Calculated properties

- B31 nickel monosilicide, under uniaxial strain of +2.4% in the [001] direction: DFT (PBE) lowest optical-branch frequency at the BZ center (negative for an imaginary mode) 147.0 cm^-1
- ZrHf2S6 [P-3m1]: PBE+D3(BJ) lowest optical-branch frequency at the BZ center (negative for an imaginary mode) 21.94 cm^-1, mean clamped-ion dielectric constant 9.397, direction-averaged n(0) 3.065
- hafnium orthosilicate [Cmmm], +2.4% isotropic strain within the (001) plane: DFT (PBE) lowest optical-branch frequency at the BZ center (negative for an imaginary mode) 161.0 cm^-1
- Bi2Te2Se, 2D sheet, biaxial in-plane strain ε = +1.6%: PET-MAD-S 1.6 (machine-learned potential) lowest optical-branch frequency at the BZ center (negative for an imaginary mode) 32.36 cm^-1
- defect chalcopyrite HgGa2Se4 [I-4]: DFT (PBE) lowest optical-branch frequency at the BZ center (negative for an imaginary mode) 47.37 cm^-1
- W2MoNbS4Se4 [P-6m2]: GFN1-xTB (tight binding) lowest optical-branch frequency at the BZ center (negative for an imaginary mode) 12.13 cm^-1
- PtIrW2 [Pmm2]: PET-OMat-S (machine-learned potential) lowest optical-branch frequency at the BZ center (negative for an imaginary mode) 97.57 cm^-1
- InCuCs2Br6 [Fm-3m]: PBE+D3 lowest optical-branch frequency at the BZ center (negative for an imaginary mode) -59.83 cm^-1
- CoAl2 [P-3m1]: MEAM (force field) (remark: doubtful: it relaxed to a cell whose proportions differ from the given one's by over 8%) lowest optical-branch frequency at the BZ center (negative for an imaginary mode) 232.5 cm^-1
- SnBaS3 [P6_3/mmc]: revPBE lowest optical-branch frequency at the BZ center (negative for an imaginary mode) -62.74 cm^-1
- NbTiC2 [P4/mmm]: DFT (PBE) lowest optical-branch frequency at the BZ center (negative for an imaginary mode) 255.9 cm^-1
- boron monoarsenide [P6_3/mmc]: GFN1-xTB (tight binding) lowest optical-branch frequency at the BZ center (negative for an imaginary mode) -204.9 cm^-1
- NaCuS [P4/nmm], +2% biaxial strain in the (001) plane: PET-MAD-S 1.6 (machine-learned potential) lowest optical-branch frequency at the BZ center (negative for an imaginary mode) 82.09 cm^-1
- α-quartz silicon dioxide: DFT (PBEsol) lowest optical-branch frequency at the BZ center (negative for an imaginary mode) 121.5 cm^-1, mean clamped-ion dielectric constant 2.482, direction-averaged n(0) 1.575, birefringence (n_e − n_o) 0.010 [expt.: electronic permittivity 2.4 (α-quartz), refractive index 1.55 (quartz, average index), size of the birefringence 0.009 (quartz, approximate value)]
- platinum(IV) sulfide, 2D sheet: DFT (PBEsol) lowest optical-branch frequency at the BZ center (negative for an imaginary mode) 298.4 cm^-1
- Pb3CGe2 [Cm]: PET-MAD-S 1.6 (machine-learned potential) lowest optical-branch frequency at the BZ center (negative for an imaginary mode) 30.71 cm^-1
- Sn2AuCo [P-3m1]: DFT (PBE) lowest optical-branch frequency at the BZ center (negative for an imaginary mode) 91.39 cm^-1
- AgO [P42/mmc], +1.5% biaxial strain in the (001) plane, other dimensions held: DFT (PBEsol) lowest optical-branch frequency at the BZ center (negative for an imaginary mode) 121.3 cm^-1
- TiWAs2 [Imm2], -0.5% biaxial strain in the (010) plane: optB88-vdW lowest optical-branch frequency at the BZ center (negative for an imaginary mode) 131.9 cm^-1
- 2H-copper(I) aluminate [P6_3/mmc], under 5 GPa pressure: DFT (PBEsol) lowest optical-branch frequency at the BZ center (negative for an imaginary mode) 70.01 cm^-1, mean clamped-ion dielectric constant 5.723 [expt.: CuAlO2 (R-3m) at ambient pressure: electronic permittivity 5.1 (single crystal, in the basal plane, fit to refractive-index dispersion from interference fringes)]
- CuNiGe2 [Pnnm]: PET-OMat-S (machine-learned potential) lowest optical-branch frequency at the BZ center (negative for an imaginary mode) 54.07 cm^-1
- Ru3Mn [R-3m]: PET-OMat-S (machine-learned potential) (remark: not the ground state) lowest optical-branch frequency at the BZ center (negative for an imaginary mode) -198.0 cm^-1
- GaB3PSb2As [Pm]: PET-OMat-S (machine-learned potential) lowest optical-branch frequency at the BZ center (negative for an imaginary mode) 55.52 cm^-1
- AlIn2AsSb2 [P3m1], +1% isotropic strain within the (0001) plane: r2SCAN meta-GGA lowest optical-branch frequency at the BZ center (negative for an imaginary mode) 37.71 cm^-1